Computed values

According to DFT (r2SCAN), YSc2In2N5 (space group Imm2) (-1% biaxial strain in the (001) plane) has a unit cell dimension a of 3.252 Å, a length of lattice vector b of 4.634 Å, a c-axis length of 16.44 Å, a mass density of 6.415 g/cm^3, an average nearest-neighbour interatomic distance of 2.278 Å and a minimum distance from Sc to its nearest neighbors of 2.255 Å.
According to WC, YPtMg (space group P-62m) has a volume per atom of 20.8 Å³/atom.
At the DFT (r2SCAN) level, Na5H7Se4O18 (space group P-1) (+1.2% biaxial strain in the (010) plane) shows a theoretical band gap of 4.25 eV.
According to r2SCAN+D3(BJ), WSeTe (space group P6_3mc) (+0.75% biaxial strain in the (0001) plane) has a volume per atom of 23.1 Å³/atom.
According to DFT (r2SCAN), CuInGaO4 (space group R3m) (remark: doubtful: it includes the strain energy of another functional's geometry) has a heat of formation of -1.54 eV/atom.
At the PET-MAD-S 1.6 (machine-learned potential) level, KCu2TaSe4 (space group Ama2) (-1% biaxial strain in the (010) plane) shows a volume per atom of 25.9 Å³/atom. Experimentally, unstrained KCu2TaSe4 (Ama2) has a volume of 25.52 Å³/atom (diffraction).
According to DFT (PBE), PbSn (space group R-3m) (-1.5% biaxial strain in the (10-10) plane) has a lowest zone-center optical phonon frequency (negative if imaginary) of 28.82 cm^-1.
At the DFT (PBEsol) level, SiO2 (space group C222_1) shows a volume per atom of 15.2 Å³/atom. Experimentally, it has a volume of 15.08 Å³/atom (diffraction).